We ran PET-OMat-S (machine-learned potential) on MgLaNdCoCd (space group Pmmm) (superlattice period 1 + 1) and found that its G$_{H}$ is 15.57 GPa, its VRH Young's modulus is 41.52 GPa, its maximum zone-centre vibrational frequency of the computational cell is 345.9 cm⁻¹, its ν$_{VRH}$ is 0.333, its polycrystalline longitudinal sound velocity is 3.296 km s⁻¹ and its polycrystalline shear wave velocity is 1.649 km s⁻¹.
When tiemannite (mercury selenide) is calculated with vdW-DF3-opt2, the G$_{H}$ is 11.94 GPa, the VRH Young's modulus is 33.02 GPa, the elastic stiffness constant C$_{11}$ is 54.82 GPa, the elastic stiffness constant C$_{12}$ is 42.89 GPa, the elastic stiffness constant C$_{44}$ is 18.95 GPa and the ν$_{VRH}$ is 0.383. Experiment gives HgSe (F-43m) a shear modulus of 14.8 GPa (isotropic average of measured elastic constants), a C11 of 62.2 GPa (zinc blende, 292 K, ultrasound), a C12 of 44 GPa (300 K), a C44 of 22 GPa (cubic) and a Poisson's ratio of 0.361 (isotropic average of measured elastic constants).
We ran EAM (force field) on Ta$_{3}$Ni$_{2}$ (space group I4/mmm) and found that its G$_{H}$ is 32.11 GPa, its VRH Young's modulus is 89.38 GPa, its elastic stiffness constant C$_{11}$ is 140.2 GPa, its elastic stiffness constant C$_{12}$ is 132.4 GPa, its elastic stiffness constant C$_{13}$ is 127.4 GPa and its elastic stiffness constant C$_{33}$ is 208.1 GPa.
When NiO (nickel oxide) (space group P4$_{2}$/mmc) is calculated with DFT-PBEsol, the G$_{H}$ is 57.16 GPa, the VRH Young's modulus is 157.3 GPa, the elastic stiffness constant C$_{11}$ is 301.6 GPa, the elastic stiffness constant C$_{12}$ is 106.0 GPa, the elastic stiffness constant C$_{13}$ is 177.6 GPa and the elastic stiffness constant C$_{33}$ is 462.8 GPa. Measurements on NiO (Fm-3m) find a shear modulus of 90.8 GPa (at 298 K, from the elastic constants) and a Young's modulus of 231.9 GPa (single crystal, 298 K).
We ran DFT-PBEsol on CuAu-ordered copper indium diselenide and found that its G$_{H}$ is 22.53 GPa, its VRH Young's modulus is 60.45 GPa, its elastic stiffness constant C$_{11}$ is 101.3 GPa, its elastic stiffness constant C$_{12}$ is 35.71 GPa, its elastic stiffness constant C$_{13}$ is 54.16 GPa and its elastic stiffness constant C$_{33}$ is 81.34 GPa. As measured, CuInSe2 (I-42d) has a shear modulus of 21.81 GPa (polycrystal, 295 K, from pulse-echo speeds of sound). As measured, CuInSe2 (chalcopyrite, I-42d) has a Young's modulus of 68.8 GPa (ultrasound).
When ZnCdAs$_{4}$ (space group F222) (superlattice period 1 + 1) is calculated with DFT (r2SCAN), the G$_{H}$ is 27.14 GPa, the VRH Young's modulus is 68.82 GPa, the maximum zone-centre vibrational frequency of the computational cell is 262.5 cm⁻¹, the ν$_{VRH}$ is 0.268, the polycrystalline longitudinal sound velocity is 3.886 km s⁻¹ and the polycrystalline shear wave velocity is 2.187 km s⁻¹.
We ran MACE-MPA-0 (machine-learned potential) on Hf$_{4}$C$_{2}$TeSe (space group R3m) (superlattice period 1 + 1) and found that its G$_{H}$ is 92.19 GPa, its VRH Young's modulus is 233.6 GPa, its elastic stiffness constant C$_{11}$ is 290.4 GPa, its elastic stiffness constant C$_{12}$ is 107.6 GPa, its elastic stiffness constant C$_{13}$ is 107.2 GPa and its elastic stiffness constant C$_{33}$ is 278.6 GPa.
When A-type yttrium oxide is calculated with BLYP, the G$_{H}$ is 38.83 GPa, the VRH Young's modulus is 105.9 GPa, the elastic stiffness constant C$_{11}$ is 229.3 GPa, the elastic stiffness constant C$_{12}$ is 124.9 GPa, the elastic stiffness constant C$_{13}$ is 85.16 GPa and the elastic stiffness constant C$_{33}$ is 158.9 GPa. As measured, Y2O3 (Ia-3) has a shear modulus of 69.6 GPa (ceramic, 298 K, extrapolated to zero porosity) and a Young's modulus of 173 GPa (polycrystal, 293 K).
When TiAu$_{5}$ (space group Cmmm) is calculated with PET-OMat-S (machine-learned potential), the G$_{H}$ is 24.69 GPa, the VRH Young's modulus is 69.70 GPa, the maximum zone-centre vibrational frequency of the computational cell is 189.6 cm⁻¹, the ν$_{VRH}$ is 0.411, the polycrystalline longitudinal sound velocity is 3.184 km s⁻¹ and the polycrystalline shear wave velocity is 1.235 km s⁻¹.
When ZrTiGe (space group P4/nmm) is calculated with PET-OMAD-S (machine-learned potential), the G$_{H}$ is 50.53 GPa, the VRH Young's modulus is 132.6 GPa, the elastic stiffness constant C$_{11}$ is 145.8 GPa, the elastic stiffness constant C$_{12}$ is 118.8 GPa, the elastic stiffness constant C$_{13}$ is 73.74 GPa and the elastic stiffness constant C$_{33}$ is 238.6 GPa.
When Ti$_{2}$FeCoNi$_{2}$GaAl (space group Pmm2) (superlattice period 1 + 1) is calculated with SevenNet-0 (machine-learned potential), the G$_{H}$ is 30.77 GPa, the VRH Young's modulus is 87.41 GPa, the maximum zone-centre vibrational frequency of the computational cell is 306.1 cm⁻¹, the ν$_{VRH}$ is 0.421, the polycrystalline longitudinal sound velocity is 5.649 km s⁻¹ and the polycrystalline shear wave velocity is 2.091 km s⁻¹.
When Ba$_{4}$PbP (space group P4/mmm) is calculated with PET-OMat-S (machine-learned potential), the G$_{H}$ is 7.53 GPa, the VRH Young's modulus is 20.22 GPa, the elastic stiffness constant C$_{11}$ is 30.66 GPa, the elastic stiffness constant C$_{12}$ is 21.80 GPa, the elastic stiffness constant C$_{13}$ is 10.49 GPa and the elastic stiffness constant C$_{33}$ is 45.38 GPa.
When Mo$_{3}$MnInSnC$_{2}$ (space group P3m1) (superlattice period 1 + 1) is calculated with PET-OMat-S (machine-learned potential), the G$_{H}$ is 61.91 GPa, the VRH Young's modulus is 160.0 GPa, the elastic stiffness constant C$_{11}$ is 216.7 GPa, the elastic stiffness constant C$_{12}$ is 87.31 GPa, the elastic stiffness constant C$_{13}$ is 83.52 GPa and the elastic stiffness constant C$_{33}$ is 212.1 GPa.
When ScAu (space group Pmma) is calculated with SevenNet-l3i5 (machine-learned potential), the G$_{H}$ is 11.96 GPa, the VRH Young's modulus is 34.56 GPa, the ν$_{VRH}$ is 0.445, the polycrystalline longitudinal sound velocity is 3.466 km s⁻¹, the polycrystalline shear wave velocity is 1.087 km s⁻¹ and the Debye temperature from elastic constants is 136.1 K.
When Ni$_{2}$MnFe (space group Pmma) (superlattice period 2 + 2) is calculated with PET-OMat-S (machine-learned potential) (remark: not the ground state; doubtful: it relaxed to a cell whose proportions differ from the given one's by over 8%), the G$_{H}$ is 60.57 GPa, the VRH Young's modulus is 156.3 GPa, the ν$_{VRH}$ is 0.290, the polycrystalline longitudinal sound velocity is 5.026 km s⁻¹, the polycrystalline shear wave velocity is 2.733 km s⁻¹ and the Debye temperature from elastic constants is 400.1 K.
When Cd$_{2}$HgSe$_{2}$Te (space group Imm2) is calculated with PET-MAD-S 1.6 (machine-learned potential), the G$_{H}$ is 14.82 GPa, the VRH Young's modulus is 39.96 GPa, the ν$_{VRH}$ is 0.348, the polycrystalline longitudinal sound velocity is 3.173 km s⁻¹, the polycrystalline shear wave velocity is 1.531 km s⁻¹ and the Debye temperature from elastic constants is 162.9 K.